Calculated properties

PBEsol predicts that CuLu3O6 (P-1) (+3% axial strain along [010] at fixed cross-section) has a calculated smallest valence-to-conduction band gap at the same k-point of 0.663 eV.
HSE06 gives Sb2TeO6 (Cmce) a calculated smallest valence-to-conduction band gap at the same k-point of 2.133 eV and a median energy of optical excitations of 7.419 eV.
PBEsol+D3(BJ) predicts that cubic LAO has a calculated smallest valence-to-conduction band gap at the same k-point of 3.543 eV. When LaAlO3 (R-3c) is measured, the band gap is 5.6 eV (single crystal, optical measurement).
PBEsol0 gives K3MgO12P3Zn2 (C2) a calculated smallest valence-to-conduction band gap at the same k-point of 6.883 eV.
PBEsol gives ordered Mg0.5Zn0.5MoN2 (P-3m1) a calculated smallest valence-to-conduction band gap at the same k-point of 1.756 eV.
GW (G0W0 from PBE) predicts that CoKO2 (R-3m) has a calculated smallest valence-to-conduction band gap at the same k-point of 1.972 eV.
HSE06 gives chalcopyrite copper gallium sulfide a calculated smallest valence-to-conduction band gap at the same k-point of 2.201 eV and an orientationally averaged effective hole mass (harmonic average) of 0.505 m_e. In the lab, it shows a band gap of 2.5 eV (chalcopyrite, 298 K, direct) and a hole mass of 0.69 m_e (single crystal, Hall-effect analysis).
LDA gives C6H4S4 (P-1) a calculated smallest valence-to-conduction band gap at the same k-point of 1.530 eV.
PBEsol predicts that Cu2ZnSiSe4 (Pmn21) (+1% biaxial strain in the (010) plane) has a calculated smallest valence-to-conduction band gap at the same k-point of 0.425 eV. When unstrained Cu2ZnSiSe4 (wurtz-stannite, Pmn21) is measured, the smallest direct gap is 2.35 eV (300 K).
HSE06 predicts that Al2As2InSb (Cm) (at the lattice parameters of InAl2P2Sb) has a calculated smallest valence-to-conduction band gap at the same k-point of 1.813 eV and an orientationally averaged effective hole mass (harmonic average) of 0.216 m_e.
HSE06+D3(BJ) predicts that C4H6AuF6N2P (Pa-3) (+2% uniaxial strain along [110]) (remark: doubtful: the cells may differ in a second way, such as a distortion that only some of them made, so their differences needn't come from the stated change) has a calculated smallest valence-to-conduction band gap at the same k-point of 5.937 eV.
HSE06+D3(BJ) predicts that ordered HfPtS1.5Se2.5 (P3m1) (P = 4 GPa) has a calculated smallest valence-to-conduction band gap at the same k-point of 1.260 eV.
HSE06 gives Cs3ScBr6 (Fm-3m) a calculated smallest valence-to-conduction band gap at the same k-point of 4.808 eV.
r2SCAN predicts that Na2S3Si (Cmc2_1) (at the lattice parameters of Ag2SiS3) has a calculated smallest valence-to-conduction band gap at the same k-point of 3.585 eV.
HSE06 gives CrF4Sr (I4/mcm) (spins antiparallel between neighbouring (101) planes) a calculated smallest valence-to-conduction band gap at the same k-point of 4.739 eV, a maximum local spin moment of 3.715 μ_B and an energy relative to the FM-initialized state of -0.37 meV per Cr atom.
HSE06 predicts that ScInAl2N4 (Cmmm) has a calculated smallest valence-to-conduction band gap at the same k-point of 3.660 eV.
HSE06@PBE gives ordered Mg0.5Zn0.5MoO4 (P2) a calculated smallest valence-to-conduction band gap at the same k-point of 4.211 eV.
HSE06 gives AuO6ScSr2 (Fm-3m) (P = 3 GPa) a calculated smallest valence-to-conduction band gap at the same k-point of 3.395 eV.
HSE06 predicts that Ga2In3N7Sc2 (I4mm) (P = 4 GPa) has a calculated smallest valence-to-conduction band gap at the same k-point of 1.657 eV.
LAK predicts that S3SeSn7Te3 (R3m) (remark: doubtful: the gap is so narrow that the bands may be crossed or inverted) has a calculated smallest valence-to-conduction band gap at the same k-point of 0.316 eV.
HSE06 predicts that GeSi5 (C222) has a calculated smallest valence-to-conduction band gap at the same k-point of 1.192 eV.
WC predicts that cubic Ba2BiO6Ta has a calculated smallest valence-to-conduction band gap at the same k-point of 2.515 eV. As measured, Ba2BiO6Ta (R-3) has a band gap of 3.2 eV (film, 40 nm, optical absorption).
HSE06 gives zinc-blende beryllium sulfide (+1.5% (111) biaxial strain) a calculated smallest valence-to-conduction band gap at the same k-point of 6.633 eV, an orientationally averaged effective hole mass (harmonic average) of 0.461 m_e, a strain energy of 4.595 meV per atom and a mean in-plane normal stress in the tension-positive convention of 3.404 GPa.
HSE06 gives Au2BiK4P (Amm2) (uniaxial [100] strain of -2%) a calculated smallest valence-to-conduction band gap at the same k-point of 1.587 eV, an orientationally averaged effective hole mass (harmonic average) of 1.150 m_e, a strain energy of 0.461 meV per atom and a uniaxial normal stress (compression negative) of -0.201 GPa.
HSE06 predicts that calcium ferrite-type CaAl2O4 (Pnma) has a calculated smallest valence-to-conduction band gap at the same k-point of 6.756 eV and an orientationally averaged effective hole mass (harmonic average) of 1.268 m_e.
HSE06 predicts that Hg2MgSTe2 (I-4m2) (-1% (110) biaxial strain) has a calculated smallest valence-to-conduction band gap at the same k-point of 0.976 eV, a strain energy of 0.866 meV per atom and a mean in-plane normal stress in the tension-positive convention of -0.431 GPa.
evGW0@PBEsol gives cesium fluorosilicate (Fm-3m) (-2% (111) biaxial strain) a calculated smallest valence-to-conduction band gap at the same k-point of 11.53 eV.
DD-r2SCANH gives Cs2F6LiRh (P-3m1) (uniaxial [11-20] strain of +2%) a calculated smallest valence-to-conduction band gap at the same k-point of 7.849 eV.
r2SCAN gives BaSeF6 (C2) (on the lattice of BaSF6) a calculated smallest valence-to-conduction band gap at the same k-point of 5.169 eV.
HSE06 gives ordered Zn0.5Cd0.5Te (P-4m2) (+3% axial strain along [110] at fixed cross-section) a calculated smallest valence-to-conduction band gap at the same k-point of 1.603 eV.
HSE06 gives Cs2CdSe2 (Ibam) a calculated smallest valence-to-conduction band gap at the same k-point of 2.877 eV.
HSE06 gives ordered Pb2MgSe2.5Te0.5 (P-3m1) (-1.2% (11-20) biaxial strain) a calculated smallest valence-to-conduction band gap at the same k-point of 0.814 eV, an orientationally averaged effective hole mass (harmonic average) of 0.158 m_e, a strain energy of 2.390 meV per atom and a mean in-plane normal stress in the tension-positive convention of -1.189 GPa.